Simulation summary

We ran r²SCAN on intermetallic MnPtBe in Cmcm and found that its calculated bandgap is 0.00 eV.
We ran DD-r2SCANH with spin-orbit coupling on ordered K0.5Na0.5ScTe2 in R-3m and found that its calculated bandgap is 1.42 eV.
We ran r²SCAN on the lanthanum nickel aluminum hydride LaNiAl2H in Cmcm (no spin) and found that its calculated bandgap is 0.00 eV.
We ran r²SCAN on Cs3RhH4 in I4/mmm and found that its calculated bandgap is 1.24 eV.
When Tl2CO3 in C2/m is calculated with HSE, the calculated bandgap is 3.82 eV.
We ran HSE on the lithium samarium oxide LiSmO2 in Pnma (remark: 4f levels left out) and found that its calculated bandgap is 5.99 eV.
We ran HSE on Li4Ca3Si2N6 in P-1 and found that its calculated bandgap is 4.00 eV.
We ran r²SCAN on the manganese indium osmium oxide MnInOsO6 in P-421m and found that its calculated bandgap is 0.20 eV.
When wurtzite-stannite Cu2CdGeS4 in Pmn21 is calculated with DD-r2SCANH with spin-orbit coupling, the calculated bandgap is 1.68 eV. As measured, it has a band gap of 2.04 eV (powder, external quantum efficiency edge).
When EuCO3 in P63mc is calculated with r2SCAN+rVV10, the calculated bandgap is 0.52 eV.
We ran r2SCAN+U on the lithium vanadium oxide Li9V15O32 in P-1 and found that its calculated bandgap is 0.65 eV.
When KCaBi in P63/mmc is calculated with HSE, the calculated bandgap is 0.39 eV.
We ran DD-RSH-CAM with spin-orbit coupling on the strontium gold thorium oxide SrAu2ThO4 in C2/m and found that its calculated bandgap is 4.47 eV.
When GdTa4C5 in I4/m is calculated with r²SCAN, the calculated bandgap is 0.00 eV.
When the molybdenum manganese boride MoMn3B4 in Pmm2 is calculated with r²SCAN, the calculated bandgap is 0.00 eV.
When the potassium indium selenide KInSe2 in I4/mcm is calculated with GGA-PBE, the calculated bandgap is 1.66 eV. When KInSe2 (C2/c) is measured, the optical gap is 2.71 eV (at an unstated temperature, from a Tauc plot of absorption, on a film).
When CsCl-type ScSb is calculated with HSE, the calculated bandgap is 0.00 eV.
We ran HSE on KMn4AsTe3 in Amm2 and found that its calculated bandgap is 2.05 eV.
When Tl2Sr(SeO4)2 in R-3m is calculated with HSE, the calculated bandgap is 5.11 eV.
We ran r2SCAN+D4 on AsOBr in C2 and found that its calculated bandgap is 3.37 eV.
When Na2ZnSiS4 in Pc is calculated with HSE, the calculated bandgap is 4.31 eV.
When Cs2NbVBr6 in P-3m1 is calculated with HSE, the calculated bandgap is 2.75 eV.
We ran r2SCAN+rVV10 on InSiTe3 in P-31m and found that its calculated bandgap is 0.65 eV.
When the lithium zinc gallium fluoride LiZnGaF6 in P-31c is calculated with r2SCAN+U, the calculated bandgap is 5.62 eV.